CsPbCO3F [P-6m2, No. 187], biaxially strained by +1.5% in the (0001) plane
functional: DFT (LDA)
remark: without LO-TO splitting
maximum zone-center phonon frequency (no LO-TO splitting): 1440 1/cm
observed: unstrained CsPbCO3F (P-6m2): highest zone-centre phonon 1407 cm⁻¹ (vibrational spectroscopy)

Ca2Na2SeTeF2 [P4mm, No. 99]
functional: DFT-HSE06
enthalpy of formation: -2.3 eV per atom

TaAl2 [P6/mmm, No. 191]
functional: DFT-HSE06
theoretical bandgap: 0.0 eV

K2SnSeTe [P21/m, No. 11]
functional: PET-MAD-S 1.6 (machine-learned potential)
volume per atom: 39 Å³ per atom